{"compound": "Cs2V5O13", "space_group": "I4mm", "system": "neutral neon interstitial, 40-atom supercell, elemental reference states", "method": "SOGGA11", "remark": "doubtful: it includes the strain energy of another functional's geometry", "E_form [eV]": 0.2}
{"compound": "HRhS2", "space_group": "Pmn21", "method": "rVV10", "conduction-band effective mass [mₑ]": 0.31}
{"compound": "YScCr2O8", "space_group": "I-4m2", "method": "PET-OMat-S (machine-learned potential)", "elastic stiffness constant C44 [GPa]": 43.74, "VRH Poisson's ratio": 0.333, "polycrystalline longitudinal elastic wave velocity vl [km s⁻¹]": 6.953, "transverse wave speed cT in a polycrystalline solid [km s⁻¹]": 3.483, "θD from the mean sound velocity [K]": 497.7}
{"compound": "AuAg2", "space_group": "Immm", "system": "(100)-oriented surface, t_film = 10.0 Å", "method": "r2SCAN meta-GGA", "remark": "doubtful", "work function [eV]": 4.4}
{"compound": "MgLaSn", "space_group": "P4/nmm", "system": "(100) surface, 18.4 Å film", "method": "DFT-LDA", "calculated electronic band gap [eV]": 0.0}
{"compound": "In6GaSb7", "space_group": "P1", "method": "optB88-vdW", "calculated energy separation between the highest filled and lowest empty states [eV]": 0.000}
{"compound": "Y3Cu2Al", "space_group": "P4/mmm", "system": "(110)-oriented surface, t_film = 7.3 Å", "method": "HSE06 hybrid DFT", "calculated electronic band gap [eV]": 0.0}
{"compound": "orthorhombic magnesium germanium nitride", "system": "selenium substituting for magnesium, on 1 of 8 sublattice sites", "method": "r2SCAN meta-GGA", "calculated maximum bandgap in the neighbourhood of the Fermi energy [eV]": 1.968, "calculated energy separation between the highest filled and lowest empty states [eV]": 1.968, "experimental value": "MgGeN2 (Pna21): band gap = 4.28 eV (film, optical transmittance)"}
{"compound": "ordered Hf0.5Zr0.5IrNi", "space_group": "Pm", "method": "PBEsol+DMFT", "largest lasting magnetic moment of any d shell in the paramagnetic regime [μB]": 0.106, "largest instantaneous d-electron local moment [μB]": 1.037, "m*/m_band": 1.254}
{"compound": "RhPt3", "space_group": "I4/mmm", "system": "(100)-oriented surface, t_film = 5.8 Å", "method": "MACE-MPA-0 (machine-learned potential)", "surface energy [J m⁻²]": 2.0}
{"compound": "YMn3Al4O12", "space_group": "Im-3", "system": "cadmium substituting for manganese, on 1 of 6 sublattice sites", "method": "LDA+U", "remark": "not the ground state", "maximum spin magnetic moment on a single atom [μB]": 3.901}
{"compound": "LaCoPbGeSi", "space_group": "Imm2", "method": "AM05", "N(E) within ~0.4 eV of EF [states/eV per atom]": 0.403}
{"compound": "1T-tantalum carbosulfide", "system": "2D sheet, 1 ML", "method": "HSE12", "remark": "doubtful", "work function [eV]": 5.6}
{"compound": "Rh2AgSn4", "space_group": "R-3m", "system": "(10-11) surface, 7.3 Å film", "method": "r2SCAN meta-GGA", "mean nearest-neighbour (NN) spacing [Å]": 2.664, "distance between the top and bottom atomic planes of the slab [Å]": 5.655, "closest atom–atom distance [Å]": 2.605}
{"compound": "MoReS4", "space_group": "Pm", "method": "r2SCAN+D3(BJ)", "cell length a [Å]": 6.395, "lattice parameter b [Å]": 3.100, "lattice constant c [Å]": 11.26, "density [g/cm^3]": 6.347, "mean nearest-neighbour (NN) spacing [Å]": 2.369, "conventional-cell β [degrees]": 105.8}
{"compound": "BaPd2GaSb", "space_group": "P4/nmm", "system": "(100)-oriented surface, t_film = 9.3 Å", "method": "DFT (PBEsol)", "mean nearest-neighbour (NN) spacing [Å]": 2.680, "distance between the top and bottom atomic planes of the slab [Å]": 7.654, "closest atom–atom distance [Å]": 2.472}
{"compound": "AgSn4Se5", "space_group": "I4/m", "system": "(110)-oriented surface, t_film = 13.0 Å", "method": "r2SCAN+D3(BJ)+SOC", "N(E) within ~0.2 eV of EF [states/eV per atom]": 0.327}
{"compound": "NbMo4", "space_group": "I4/m", "system": "(100)-oriented surface, t_film = 3.5 Å", "method": "r2SCAN meta-GGA", "N(E) within ~0.2 eV of EF [states/eV per atom]": 0.976}
{"compound": "Lu2C3N6", "space_group": "R32", "system": "Ge substituting for N, 1 in 18", "method": "DD-RSH-CAM", "calculated energy separation between the highest filled and lowest empty states [eV]": 1.922, "net μ_spin per cell [μB]": 1, "maximum spin magnetic moment on a single atom [μB]": 0.112}
{"compound": "SrZn2", "space_group": "P63/mmc", "system": "aluminum substituting for zinc (6-fold site), on 1 of 24 sublattice sites", "method": "DFT (PBEsol)", "N(E) within ~0.4 eV of EF [states/eV per atom]": 0.504}
{"compound": "ordered Hf0.5Zr0.5STe", "space_group": "Cm", "system": "2D sheet, 2 monolayers", "method": "HSE06+D3(BJ)", "calculated minimum direct band gap [eV]": 0.730}
{"compound": "Ba2CaReO6", "space_group": "Fm-3m", "method": "OFR2", "N(E) within ~0.4 eV of EF [states/eV per atom]": 0.480}
{"compound": "Ti3TaN", "space_group": "Pm-3m", "method": "HSEsol", "N(E) within ~0.4 eV of EF [states/eV per atom]": 0.409}
{"compound": "BaAg2Al", "space_group": "P63/mmc", "system": "(10-10) surface, 4.0 Å film", "method": "MACE-MPA-0 (machine-learned potential)", "surface energy [J m⁻²]": 0.7}
{"compound": "Sc4RuZnGa2", "space_group": "R-3m", "system": "(10-10)-oriented surface, t_film = 5.3 Å", "method": "BEEF-vdW", "remark": "doubtful: it includes the strain energy of another functional's geometry", "surface energy [J m⁻²]": 1.5}
{"compound": "MgHfTi2O7", "space_group": "C2", "system": "fluorine substituting for oxygen (site 1 of 4), on 1 of 21 sublattice sites", "method": "HSE06 hybrid DFT", "cell length a [Å]": 6.340, "lattice parameter b [Å]": 8.864, "lattice constant c [Å]": 5.207, "⟨dNN⟩ (dopant site, 3-fold coordination) [Å]": 2.153, "per-atom volume change ΔV/V0 [%]": 0.851}
{"compound": "KICl2 (potassium dichloroiodate)", "space_group": "C2/c", "system": "neutral potassium self-interstitial, periodic cell with 32 atoms", "method": "optB88-vdW", "net μ_spin per cell [μB]": 0.994, "maximum spin magnetic moment on a single atom [μB]": 0.202}
{"compound": "Sc2HfIn", "space_group": "P4/mmm", "system": "(110)-oriented surface, t_film = 4.6 Å", "method": "r2SCAN+SOC", "N(E) within ~0.2 eV of EF [states/eV per atom]": 0.956}
{"compound": "NaSrCuF6", "space_group": "P312", "system": "neutral copper self-interstitial, periodic cell with 27 atoms", "method": "r2SCAN meta-GGA", "largest displacement of a host atom [Å]": 1.704}
{"compound": "WC-type ruthenium monoboride", "method": "BEEF-vdW", "N(E) within ~0.4 eV of EF [states/eV per atom]": 0.323}
{"compound": "ordered SnAs0.8P0.2", "space_group": "I4/mmm", "system": "(110)-oriented surface, t_film = 11.3 Å", "method": "DFT-LDA", "N(E) within ~0.2 eV of EF [states/eV per atom]": 0.415}
{"compound": "Ca6ZnAl", "space_group": "I4/mmm", "system": "(100)-oriented surface, t_film = 5.3 Å", "method": "DFT (PBEsol)", "work function [eV]": 2.9}